DFT results

[GGA-PBEsol] CuSbSF2 (Cmcm): m_e* = 0.47 m₀
[DD-r²SCANH] monoclinic CaZn3F8 (Cm), F_i^× center, 36-atom supercell: calculated largest energy gap near the Fermi level = 7.472 eV, calculated energy gap between occupied and unoccupied states = 2.019 eV, total spin moment per cell = 1 μB, largest local magnetic moment (spin contribution) = 0.643 μB
[r²SCAN] Sc3Se2S (Immm): length of lattice vector a = 3.804 Å, b lattice parameter = 5.345 Å, c-axis lattice parameter = 11.51 Å, density = 4.608 g/cm^3, mean NN distance = 2.611 Å, minimum nearest-neighbour distance = 2.538 Å
[r²SCAN] orthorhombic Sc3IrO (Cmcm): length of lattice vector a = 3.301 Å, b lattice parameter = 11.52 Å, c-axis lattice parameter = 8.480 Å
[DFT-LDA] tetragonal SrAgAl6 (P4/mmm): DOS within ~0.4 eV of E_F = 0.278 states/eV per atom
[SG4] Y8SiAs4S3 (R-3m): DOS within ~0.4 eV of E_F = 0.244 states/eV per atom
[r²SCAN] orthorhombic KNa2BO3 (Pmmn), Sr_Na center, substitution level 1/8: length of lattice vector a = 5.627 Å, b lattice parameter = 6.293 Å, c-axis lattice parameter = 5.647 Å, ⟨d⟩ from the doped site to its 5 NNs = 2.464 Å, volumetric strain based on volume per atom = 7.888 %
[r²SCAN] orthorhombic Sr2ZnSbP (Ima2): cell volume per atom = 29 Å^3/atom
[r²SCAN+rVV10] cubic ordered BaZr0.5Ti0.5O3 (Fm-3m), In_Ti center, substitution level 1/4: largest local magnetic moment (spin contribution) = 0.073 μB
[optB88-vdW] WAl4 (Cm): DOS within ~0.4 eV of E_F = 0.325 states/eV per atom
[r²SCAN] tetragonal Li2CdSiS4 (I-4): m_e* = 0.38 m₀
[PBEsol+DMFT] half-Heusler TiIrAs (F-43m), (110) slab, t_film = 4.2 Å: largest persistent d-electron local moment in the paramagnet = 0.112 μB, largest instantaneous d-shell moment m_inst = 1.541 μB
[r²SCAN] trigonal Al2BP2As (P3m1), Si_As center (next to 4 Al), substitution level 1/8 (remark: doubtful: the moment doesn't fit the electron count, so bands are partly filled on this k-mesh): calculated energy gap between occupied and unoccupied states = 0.000 eV, calculated largest energy gap near the Fermi level = 0.205 eV
[r²SCAN+D3(BJ)] N2S3Cl2 (P21), sheet, 1 layer (remark: doubtful): conduction band minimum below the vacuum level = 4.6 eV
[PET-OMAD-S (machine-learned potential)] monoclinic PdCuAu3 (Cm): transverse elastic wave velocity in the polycrystal = 1.450 km/s, Debye temperature derived from elastic moduli = 196.4 K
[r²SCAN+SOC] hexagonal ScRuGa (P-62m), V_Ga^× center (next to 3 Ru and 6 Sc), 27-atom supercell, elemental reference states: defect formation enthalpy ΔH_f = 2.2 eV
[r²SCAN] tetragonal BaMgPt2Al (I-4m2): formation energy from the elements = -0.9 eV/atom
[MACE-MPA-0 (machine-learned potential)] monoclinic WSb2S (C2/m): formation energy from the elements = -0.2 eV/atom
[WC] Fe5Co3 (I4/mmm), (100) surface, 7.9 Å film: net magnetization = 2.4 μB/atom
[HSE] orthorhombic Sn3Ge8Si (Pmm2): calculated energy gap between occupied and unoccupied states = 0.022 eV
[GGA-PBEsol] orthorhombic ordered Sc0.8Ga0.2N (Immm), (010) slab, t_film = 4.5 Å: conduction band minimum below the vacuum level = 2.9 eV
[GGA-PBEsol] rhombohedral Sc4RhNi2Zn (R-3m), Ag_Rh center, substitution level 1/4: DOS within ~0.4 eV of E_F = 0.713 states/eV per atom
[BEEF-vdW] orthorhombic TaCo2B4 (Immm), (010) slab, t_film = 7.8 Å: electron work function = 5.2 eV
[GGA-PBEsol] cubic Fe3Sn (Pm-3m), (111) slab, t_film = 8.6 Å: electron work function = 4.6 eV
[r²SCAN+D3(BJ)-ATM] rhombohedral ScHf2Rh4Zn (R-3m), Al_Zn center, substitution level 1/4: DOS within ~0.4 eV of E_F = 0.550 states/eV per atom
[AM05] trigonal MgZn2O3 (P-3m1), (11-20) slab, t_film = 9.0 Å: calculated direct band gap = 0.863 eV [lab value: MgZn2O3 (alloy, P63mc): band gap 3.99 eV (film, optical transmission)]
[PET-OMat-S (machine-learned potential)] rhombohedral BaMoF6 (R-3m), (11-20) slab, t_film = 11.2 Å: E_surf = 0.2 J/m²
[BEEF-vdW] tetragonal CaWO4 (I41/a): calculated largest energy gap near the Fermi level = 4.087 eV, calculated energy gap between occupied and unoccupied states = 4.087 eV
[HSE] tetragonal NbWMo6 (P4/mmm): DOS within ~0.4 eV of E_F = 0.386 states/eV per atom
[DFT-LDA] HfFeGe (P4/nmm), (001) surface, 18.7 Å film: electron work function = 3.7 eV
[TASK] tetragonal Mn3Fe3Pt2Ni2 (P4mm): DOS within ~0.4 eV of E_F = 0.509 states/eV per atom, spin polarization around the Fermi energy = -43.87 %, largest local magnetic moment (spin contribution) = 4.006 μB
[r²SCAN] orthorhombic ordered In0.75Al0.25P0.75As0.25 (Amm2): cell volume per atom = 25 Å^3/atom